Computed values

crystal & symmetry & case & lab value & method & result \\
\hline
hexagonal HfMoP & P$\bar{6}$2m & - & - & r²SCAN & ΔH$_{f}$ -1.03 eV/atom \\
rhombohedral MnCN$_{2}$ & R$\bar{3}$m & - & - & r²SCAN & TDDFT absorption depth at 30.4 nm 21.0 nm; TDDFT absorption depth at 58.4 nm 9.0 nm; reflectivity at 30.4 nm (TDDFT) 0.84 %; reflectivity at 58.4 nm (TDDFT) 10.5 % \\
orthorhombic SbF$_{3}$ & Ama2 & - & - & HSE06 with spin-orbit coupling where it matters, at 300 K & electron density-of-states effective mass (HSE06) 4.62 m0 \\
trigonal SrZrTeO$_{6}$ & P312 & - & - & r²SCAN & G 44 GPa; Young's modulus E 114 GPa \\
tetragonal In$_{2}$SbP & P$\bar{4}$m2 & - & - & r2SCAN+rVV10 & V/N 29.8 Å³ per atom \\
cubic BaMoO$_{3}$ & - & wavelength: 633, thickness: 10 & - & GGA-PBEsol & minimum ħω_p over polarizations 5.51 eV; principal plasma energy ratio ħω_p,mid/ħω_p,max 1; photon-energy span of the optically clear window above the lowest-lying plasmon mode 1.12 eV; reflectance R at λ = 633 nm 85 %; plasmonic quality factor −ε$_{1}$/ε$_{2}$ at 633 nm 5.44; L* 71 \\
monoclinic SrGe$_{2}$O$_{5}$ & C2/c & - & - & G0W0 with spin-orbit coupling & computed band gap 5.99 eV \\
BiTe2Se6 & C2/m & - & - & vdW-DF-cx & V/N 26.9 Å³ per atom \\
double perovskite Ba$_{2}$InNbO$_{6}$ & - & - & - & G0W0 with spin-orbit coupling & computed band gap 5.55 eV \\
triclinic CuNbO$_{3}$F & P$\bar{1}$ & - & volume = 12.44 Å³/atom (diffraction) & r2SCAN+U+rVV10 & V/N 12.2 Å³ per atom \\
orthorhombic ScTiGe$_{4}$ & Amm2 & - & - & isotropic Eliashberg theory in r2SCAN & isotropic Eliashberg T$_{c}$ 0.0 K \\
half-Heusler YNiBi & - & - & - & r2SCAN+rVV10 & total magnetic moment per atom 0.00 μ_B/atom \\
hexagonal Ta$_{5}$Si$_{3}$N & P6$_{3}$/mcm & - & - & GGA-PBEsol & total magnetic moment per atom 0.00 μ_B/atom \\
monoclinic FeO & C2/c & - & - & Boltzmann equation in the hybrid HSE06 & off-diagonal share of the lattice thermal conductivity at 300 K in an HSE06 BTE calculation 4.43 %; HSE06-BTE average phonon linewidth normalized by frequency at 300 K 4.09 % \\
tetragonal LuAsO$_{4}$ & I4$_{1}$/amd & - & - & TASK & computed E$_{g}$^dir − E$_{g}$ (TASK) 0.03 eV \\
tetragonal Ca$_{2}$Pd$_{4}$As$_{3}$ & I$\bar{4}$m2 & - & - & PBEsol with the coupling to phonons & Sommerfeld coefficient 13.87 mJ/(mol K²) \\
monoclinic V$_{5}$C$_{2}$ & C2/m & (131) face & - & r²SCAN & surface energy 2.98 J/m2 \\
orthorhombic NiPdSn$_{2}$ & Pmc2$_{1}$ & - & - & r²SCAN & V/N 18.1 Å³ per atom \\
monoclinic Sr$_{3}$Be$_{2}$O$_{5}$ & P2$_{1}$/c & - & - & r²SCAN & computed direct gap E$_{g}$^dir 4.55 eV \\
monoclinic Cu$_{2}$AlSe$_{3}$ & Cc & - & - & r²SCAN & MFP below which phonons contribute 50% of κ$_{lat}$ at 300 K (r²SCAN, BTE) 150.2 nm; τ$_{4ph}$⁻¹/τ$_{tot}$⁻¹ for heat-carrying modes (r2SCAN-BTE, T = 300 K) 14.7 % \\
trigonal MnCoGa & P3m1 & (01$\bar{1}$2) face & - & r²SCAN & surface energy 1.67 J/m2 \\
tetragonal AgCdInSe$_{3}$ & I$\bar{4}$2d & - & - & r2SCAN+rVV10 & total magnetic moment per atom 0.00 μ_B/atom \\
monoclinic Y$_{2}$Pd$_{2}$Al & C2/c & - & - & r²SCAN & crystallographic density D$_{x}$ 6.65 g/cc; formation energy with respect to competing phases 24 meV per atom; cohesive energy 4.90 eV/atom; DOS at E$_{F}$ 0.59 per eV per atom \\
Ba2CrVO6 & P63/mmc & - & - & r2SCAN+U & B$_{0}$ 146 GPa \\